{"formula": "hexagonal InSn", "sg": "P63/mmc", "case": "(10-10) face, film thickness 15.9 Å", "xc": "DFT (PBE)", "density of states within about 0.2 eV of the Fermi level [states/eV per atom]": 0.574}
{"formula": "trigonal MgGeN2 (magnesium germanium nitride)", "sg": "P3m1", "case": "(11-20) face, film thickness 9.6 Å", "xc": "GLLB-SC", "theoretical smallest direct gap [eV]": 2.290, "observed": "MgGeN2 (Pna21): band gap = 4.28 eV (film, optical transmittance)"}
{"formula": "trigonal Ti3Ta3Al2C4", "sg": "P-3m1", "xc": "DFT (PBE)", "density of states within about 0.4 eV of the Fermi level [states/eV per atom]": 0.292}
{"formula": "alpha-tantalum hemicarbide", "case": "(10-10) face, film thickness 8.0 Å", "xc": "optB86b-vdW", "theoretical band gap [eV]": 0.00, "observed": "bulk Ta2C (P-3m1): band gap = 0 eV (a metal, no gap)"}
{"formula": "TaNb2W3C5", "sg": "Cm", "xc": "optB88-vdW", "volume [Å³ per atom]": 11.8}
{"formula": "ZrCuSiP", "sg": "P4/nmm", "case": "neutral P vacancy, 32-atom cell, from the pure elements", "xc": "MACE-MPA-0 (machine-learned potential)", "formation energy [eV]": 2.50}
{"formula": "Cd3Se2Te", "sg": "Cmc21", "case": "(110) surface, 8.7 Å film", "xc": "HSE06@PBE", "ionization potential [eV]": 6.13}
{"formula": "In2GaSeS3", "sg": "P3m1", "case": "Cd substituting for In (6-fold site), 1 in 8", "xc": "DFT-LDA", "density of states within about 0.4 eV of the Fermi level [states/eV per atom]": 0.329}
{"formula": "SnGe", "sg": "Imm2", "case": "(010) surface, 7.2 Å film, hydrogen-capped", "xc": "HSE06 hybrid DFT", "theoretical smallest direct gap [eV]": 0.673}
{"formula": "rhombohedral Hf3S5Se", "sg": "R3", "case": "2D slab, 3-layer-thick film", "xc": "r2SCAN meta-GGA", "mean electron effective mass [electron masses]": 0.45}
{"formula": "trigonal RuCu2Al6", "sg": "P-3m1", "case": "neutral antisite aluminum on the ruthenium sublattice, 36-atom host supercell", "xc": "DFT (PBEsol)", "mean outward shift of the defect site's first shell of neighbours [Å]": 0.150, "largest shift of a host atom [Å]": 0.165}
{"formula": "Mo3TlSe3", "sg": "P63/m", "xc": "MACE-MPA-0 (machine-learned potential)", "formation energy [eV per atom]": -0.50}
{"formula": "orthorhombic TiRuO4", "sg": "Cmmm", "case": "(010) face, film thickness 6.6 Å", "xc": "DFT (PBEsol)", "density of states within about 0.2 eV of the Fermi level [states/eV per atom]": 0.707, "spin polarisation near the Fermi level [%]": -4.36, "largest spin moment on one atom [μB]": 0.369}
{"formula": "monoclinic Sn3S2Se4", "sg": "C2/m", "xc": "DFT-LDA", "theoretical smallest direct gap [eV]": 0.974}
{"formula": "antifluorite potassium selenide", "sg": "Fm-3m", "case": "neutral selenium vacancy defect, 24-atom supercell, Se-rich conditions", "xc": "PET-MAD-S 1.6+D3(BJ) (machine-learned potential)", "formation energy [eV]": 4.83}
{"formula": "cristobalite-type boron phosphate", "case": "neutral antisite boron on the phosphorus sublattice, 30-atom host supercell", "xc": "PBEsol+D3", "net spin moment of the cell [μB]": 2, "largest spin moment on one atom [μB]": 0.426}
{"formula": "Hf3TiS4Se4", "sg": "P3m1", "case": "neutral Se vacancy (site 1 of 4), 48-atom cell", "xc": "DFT (PBE)", "remark": "doubtful: the moment doesn't fit the electron count, so bands are partly filled on this k-mesh", "net spin moment of the cell [μB]": 1.238, "largest spin moment on one atom [μB]": 0.412}
{"formula": "orthorhombic TiVO4", "sg": "Cmmm", "case": "(010) face, film thickness 9.7 Å", "xc": "DFT-LDA", "surface energy [J/m²]": 0.76}
{"formula": "monoclinic MgSnZn6O8", "sg": "Cm", "xc": "r2SCAN meta-GGA", "theoretical band gap [eV]": 0.61}
{"formula": "tetragonal YScPt2Bi2", "sg": "P-4m2", "case": "substitutional tin on the bismuth site (site 2 of 2), site fraction 1/8", "xc": "r2SCAN meta-GGA", "substitution energy [eV]": -0.36}
{"formula": "orthorhombic TiSi (titanium monosilicide)", "sg": "Cmmm", "case": "(010) face, film thickness 12.3 Å", "xc": "r2SCAN meta-GGA", "density of states within about 0.2 eV of the Fermi level [states/eV per atom]": 0.636}
{"formula": "monoclinic Ti3Nb2N5", "sg": "C2/m", "case": "substitutional carbon on the nitrogen site (site 3 of 3), site fraction 1/15", "xc": "DFT (PBEsol)", "lattice constant a [Å]": 10.10, "lattice constant b [Å]": 3.019, "lattice constant c [Å]": 7.410, "mean distance from the doped site to its 6 nearest neighbours [Å]": 2.122, "change in volume per atom [%]": 0.379}
{"formula": "monoclinic ScNi6C2Te2", "sg": "Pm", "xc": "DFT (PBEsol)", "lattice constant a [Å]": 6.442, "lattice constant b [Å]": 3.600, "lattice constant c [Å]": 7.035, "density [g/cm³]": 7.141, "mean distance to the nearest neighbour [Å]": 2.019, "β of the conventional cell [°]": 105.4}
{"formula": "trigonal FeCo2", "sg": "P-3m1", "case": "(0001) face, film thickness 18.2 Å", "xc": "DFT (PBEsol)", "mean distance to the nearest neighbour [Å]": 2.448, "distance between the film's outermost nuclei [Å]": 16.12, "shortest distance between two atoms [Å]": 2.438}
{"formula": "monoclinic In3GaAs2Sb2", "sg": "Cm", "case": "(010) face, film thickness 6.6 Å", "xc": "PET-MAD-S 1.6 (machine-learned potential)", "surface energy [J/m²]": 0.56}
{"formula": "trigonal MgHgZnTe3", "sg": "P3m1", "case": "(11-20) face, film thickness 6.7 Å", "xc": "DFT (PBEsol)", "surface energy [J/m²]": 0.28}
{"formula": "tetragonal RuNiSi4", "sg": "P4/mmm", "case": "(101) face, film thickness 6.4 Å", "xc": "DFT (PBEsol)", "mean distance to the nearest neighbour [Å]": 2.308, "distance between the film's outermost nuclei [Å]": 4.479, "shortest distance between two atoms [Å]": 2.252}
{"formula": "trigonal In2AlAs2Sb", "sg": "P3m1", "case": "(11-20) face, film thickness 8.6 Å", "xc": "r2SCAN meta-GGA", "electron affinity [eV]": 3.86}
{"formula": "monoclinic Cu4Al3", "sg": "C2/m", "case": "(100) face, film thickness 4.2 Å", "xc": "r2SCAN meta-GGA", "remark": "doubtful: it includes the strain energy of another functional's geometry", "surface energy [J/m²]": 1.51}
{"formula": "orthorhombic VTaO4", "sg": "Cmmm", "xc": "DFT (PBEsol)", "net magnetic moment [μB per atom]": 0.33}
{"formula": "tetragonal SnCuO2", "sg": "P4mm", "xc": "PBE+D3(BJ)", "volume [Å³ per atom]": 15.3}
{"formula": "monoclinic Ca2WMoO8", "sg": "C2", "case": "substitutional yttrium on the calcium site (site 1 of 2), site fraction 1/4", "xc": "r2SCAN meta-GGA", "remark": "doubtful: it includes the strain energy of another functional's geometry", "substitution energy [eV]": -0.43}